Computed values

ordered Mg$_{0.5}$Zn$_{0.5}$S$_{0.5}$Se$_{0.5}$ in R3m by r2SCAN → mean atomic volume 22.7 Å^3/atom
zinc metasilicate (ZnSiO$_{3}$) in R32 by PBE → mean atomic volume 9.2 Å^3/atom; vs experiment: ZnSiO3 (C2/c): volume 11.05 Å³/atom (diffraction)